Calculated properties

Crystal, Symmetry, Case, experiment, Functional, Remark, Result
Al1 In1 P1 Sb1, Pmm2, -, -, LDA, -, volume 26.3 Å³/atom
ZrTaNb2N4, R-3m, -, -, PBEsol, -, density of states within about 0.2 eV of the Fermi level 0.394 states/eV per atom
barium manganese mercury sulfide Ba₂MnHgS₄, P4/mmm, -, -, PET-OMat-S (machine-learned potential), -, elastic constant C11 64.81 GPa; elastic constant C12 19.14 GPa; elastic constant C13 12.06 GPa; elastic constant C33 52.09 GPa; elastic constant C44 -4.35 GPa
lanthanum cobalt nickel silicide La₃Co₂Ni₁₁Si₂, Cmmm, -, -, PBE, -, largest spin moment on one atom 0.320 μB
Ta3V3N4, P4mm, -, -, PET-OMat-S (machine-learned potential), -, formation energy -0.94 eV/atom
S4 Se3 Zn7, R3m, -, -, PBEsol+D3(BJ), -, volume 19.9 Å³/atom
yttrium gallium aluminum nitride YGaAl₄N₆, Cm, -, -, PBEsol, doubtful, hole mass (harmonic mean over directions) 4.650 m_e
barium strontium tantalum oxide Ba₃SrTa₂O₉, P6₃/mmc, -, -, optB88-vdW, doubtful, mean electron effective mass 1.33 m_e
Nb1 S3 Se3 Sn2, P3m1, under biaxial strain of -4.5% in the (0001) plane, -, rev-vdW-DF2, -, "density of states at the Fermi level 0.301 states/eV per atom; energy relative to the unstrained cell 46.14 meV/atom; mean in-plane stress, positive in tension -7.477 GPa"
B2AlP2As, P3m1, -, -, GW (G0W0@PBE), -, theoretical smallest direct gap 2.359 eV
magnesium zinc selenide Mg₃ZnSe₄, P4̄3m, at the lattice parameters of ZnCd₃Se₄, -, PBEsol, -, hole mass (harmonic mean over directions) 0.409 m_e; shear modulus (Hill average) 18.13 GPa; Young's modulus (Hill average) 47.35 GPa; elastic constant C11 55.68 GPa; elastic constant C12 33.08 GPa
Ru₃Co₃Al₂ intermetallic, P6̄m2, -, -, SevenNet-l3i5 (machine-learned potential), -, shear modulus (Hill average) 34.07 GPa; Young's modulus (Hill average) 96.99 GPa; elastic constant C11 273.4 GPa; elastic constant C12 236.6 GPa; elastic constant C13 147.5 GPa; elastic constant C33 298.4 GPa
Ge1 Sb1 Sc1 Te4, P2, -, -, HSE06, doubtful: it includes the strain energy of another functional's geometry, energy relative to the F222 order -1.689 meV/atom
spinel MgSc₂S₄, -, -, "band gap 3.0 eV (powder, 300 K, optical)", HSE06, -, theoretical band gap 2.62 eV
cubic SrTiO3, Pm-3m, "+3% biaxial strain in the (001) plane, other dimensions held", "SrTiO3 (Pm-3m): band gap 3.26 eV (an indirect gap, at a low temperature, by optical absorption, on a single crystal)", HSE06, -, theoretical band gap 3.09 eV
Cu3Au-type VPt₃, -, under biaxial strain of -0.5% in the (111) plane, -, MEAM (force field), -, "energy relative to the unstrained cell 0.947 meV/atom; mean in-plane stress, positive in tension -2.137 GPa"
Cs3Cl2Br, Immm, -, -, PBE, -, formation energy -1.95 eV/atom
BaBe3O4, P-62c, -, -, PBE, -, theoretical smallest direct gap 4.397 eV
magnesium zinc oxide MgZnO₂, Pmn2₁, uniaxial strain ∥ [001]: +1.5%, -, PBE, -, volume 12.3 Å³/atom
fluorite-type CoSi₂, -, P = 3 GPa, -, PW91, without LO-TO splitting, highest zone-center phonon frequency 338 cm-1
C5 N8 Si1, I4̄, -, -, PBE, -, theoretical band gap 2.73 eV
zirconium molybdenum oxide ZrMo₂O₈, -, "two-dimensional (2D) nanosheet, +3.2% in-plane uniaxial strain perpendicular to the shortest lattice vector", -, PBEsol, -, ionization energy 8.78 eV
anatase TiO₂, -, under biaxial strain of -1.6% in the (100) plane, "unstrained TiO2 (anatase, I41/amd): a = 3.785, c = 9.513 Å (powder, diffraction database), density 3.9 g/cm³", r2SCAN, -, lattice constant c 9.437 Å; density 3.934 g/cm³; mean distance to the nearest neighbour 1.921 Å; shortest distance from O to its first shell of neighbours 1.907 Å; longest distance from O to its first shell of neighbours 2.003 Å; strain normal to the (100) plane 1.288 %
rock-salt PbSe, Fm-3m, +1.6% biaxial strain in the (110) plane, "unstrained PbSe (Fm-3m): volume 28.45 Å³/atom (120 K, diffraction)", GFN1-xTB (tight binding), -, volume 26.5 Å³/atom
potassium lanthanum titanium oxide KLaTi₂O₆, I4̄2m, -, -, SevenNet-0 (machine-learned potential), -, volume 12.2 Å³/atom
TiWNb₅Ru₇ intermetallic, Amm2, -, -, PET-OMat-S (machine-learned potential), -, lowest optical phonon at the zone centre (negative if imaginary) -70.20 cm⁻¹
B2 N1 P1, Cm, -, -, GFN1-xTB (tight binding), -, mean electron effective mass 0.89 m_e
Si, Ia3̄, -, "bulk modulus 117 GPa (Si-III (bc8), pressure derivative fixed at 5, compression)", PBEsol, -, bulk modulus 92 GPa
barium iron niobium oxide Ba₂FeNbO₆, P4/mmm, under biaxial strain of +1.5% in the (001) plane, -, PBEsol, not the ground state, strain normal to the (001) plane -1.385 %
sodium indium fluoride NaInF₄, R3̄m, -, -, SevenNet-0 (machine-learned potential), -, elastic constant C44 28.00 GPa; Poisson's ratio (Hill average) 0.333; longitudinal speed of sound in a polycrystal 4.440 km/s; transverse speed of sound in a polycrystal 2.223 km/s; elastic Debye temperature 312.7 K
C1 N4 Ti4 V1, Immm, under biaxial strain of +0.8% in the (001) plane, -, PBE, -, density of states within about 0.2 eV of the Fermi level 0.492 states/eV per atom
O6 S1 Sn3, -, two-dimensional (2D) nanosheet, -, GLLB-SC, -, mean electron effective mass 0.53 m_e